First-principles data

1. SrPbSn2O6 [R3], uniaxially strained by +1.6% along [0001], zero transverse strain: hybrid DFT (HSE06) calculated VBM–CBM gap 3.69 eV
2. GeClI [Pnma]: rVV10 (remark: without LO-TO splitting) ω_max(Γ) 261 1/cm
3. K2SeCl4 [I4/mmm]: DFT (PBEsol) incompressibility 13 GPa
4. Al2BAs3 [I-4m2]: DFT (r2SCAN) volume 19.7 Å3/atom
5. Na2Mg2SbP [P4mm], superlattice with 1/1 periodicity: DFT (r2SCAN) volume 24.2 Å3/atom
6. PbHg2S3 [Cc]: r²SCAN+SOC (remark: doubtful: the cell's symmetry or starting geometry may have kept it from a lower structure) calculated lowest direct band-gap energy E_dir 1.489 eV
7. GaAl3SbAs3 [R3m]: M08-HX calculated lowest direct band-gap energy E_dir 3.780 eV
8. CaCu4Tl [F-43m]: rSCAN (remark: doubtful: it includes the strain energy of another functional's geometry) E_form -0.10 eV/atom
9. CsRbAuAs [Ama2]: DFT (PBEsol) volume 33.6 Å3/atom
10. PbCd3S4 [Cm]: hybrid DFT (HSE06) E_form -0.65 eV/atom
11. Sc4PAsBi2 [P2/m], under an applied pressure of 1.5 GPa: MS2 electronic density of states near the Fermi level (within about 0.2 eV) 0.251 states/eV per atom
12. Sc2MoAl5 [I4mm]: DFT (r2SCAN) electronic density of states near the Fermi level (within about 0.2 eV) 0.432 states/eV per atom
13. AgCu6Ge [P-6m2]: DFT (PBEsol) electrical resistivity at 300 K 8.4 μΩ·cm
14. Cs2SrSn2S4 [C2/m]: hybrid DFT (HSE06) E_form -1.18 eV/atom
15. TaNb5In2 [I4/mmm]: r²SCAN+SOC calculated VBM–CBM gap 0.00 eV
16. HfZrMoN3 [P-6m2]: DFT (PBEsol) elastic stiffness coefficient c33 491.6 GPa, elastic stiffness coefficient c44 75.27 GPa, isotropic Poisson ratio (VRH) 0.332, polycrystalline longitudinal sound velocity 6.532 km/s, polycrystalline transverse sound velocity 3.276 km/s, Debye temperature (elastic) 492.7 K
17. Mg2InAl3O8 [R-3m]: DFT (PBEsol) volume 10.3 Å3/atom
18. BaZnOTe [Cmcm]: DFT (r2SCAN) ρ_calc 6.072 g/cc, mean nearest-neighbour distance 2.388 Å, a 4.258 Å, lattice parameter b 14.13 Å, c-axis length 6.295 Å, avg. NN distance at the Te site (2 neighbors) 2.608 Å
19. HfPt3Zr4N2 [Fmmm]: r²SCAN+SOC volume 16.8 Å3/atom
20. VMoN [P4/nmm]: rVV10 E_form -0.66 eV/atom
21. Ti6CuRu2Zn3 [Cmmm]: PET-OMat-S (machine-learned potential) volume 15.1 Å3/atom
22. Co2Al2Ge [P-3m1]: TM calculated VBM–CBM gap 0.00 eV
23. TaTi4VC3 [P3m1]: DFT (PBEsol) lowest zone-center optical phonon frequency (negative if imaginary) -85.54 1/cm
24. Zn2SnGeAs4 [I-4]: DFT (PBEsol) volume 23.7 Å3/atom
25. MnAl5 [P-62m], +0.5% biaxial strain in the (0001) plane: DFT (LDA) volume 13.8 Å3/atom
26. MgCdZn2Se4 [I-42m]: PET-MAD-S 1.6+D3(BJ) (machine-learned potential) lowest zone-center optical phonon frequency (negative if imaginary) 60.97 1/cm, mean phonon thermal conductivity κ_ph at a temperature of 300 K 8.282 W m⁻¹ K⁻¹, κ_L (⊥ c, 300 K) 8.695 W m⁻¹ K⁻¹, κ_ph ∥ c at 300 K 7.457 W m⁻¹ K⁻¹, lattice thermal conductivity (κ_xx + κ_yy + κ_zz)/3 at 300 K with one isotope per element 8.595 W m⁻¹ K⁻¹
27. B1 SrO, under biaxial strain of +1.6% in the (001) plane: DFT (LDA) (remark: without LO-TO splitting) ω_max(Γ) 244 1/cm [lab value: unstrained SrO (Fm-3m): highest zone-centre phonon = 227 cm⁻¹ (infrared dielectric response)]
28. La2NbVO8 [I-4m2]: DFT (PBEsol) incompressibility 117 GPa
29. AlSiS [R-3m], under an applied pressure of 4 GPa: r²SCAN+D3(BJ) relative volume variation -6.870 %
30. MoPd4 [R-3m]: DFT (r2SCAN) volume 15.0 Å3/atom
31. GaAlN2 [P-4m2], under an applied pressure of 2.5 GPa: PET-MAD-S 1.6+D3(BJ) (machine-learned potential) mean phonon thermal conductivity κ_ph at a temperature of 300 K 123.4 W m⁻¹ K⁻¹, κ_L (⊥ c, 300 K) 140.4 W m⁻¹ K⁻¹, κ_ph ∥ c at 300 K 89.30 W m⁻¹ K⁻¹, lattice thermal conductivity (κ_xx + κ_yy + κ_zz)/3 at 300 K with one isotope per element 134.4 W m⁻¹ K⁻¹
32. Sn5GeSi3C3 [Cm], under biaxial strain of +1% in the (010) plane: DFT (r2SCAN) lowest zone-center optical phonon frequency (negative if imaginary) 74.43 1/cm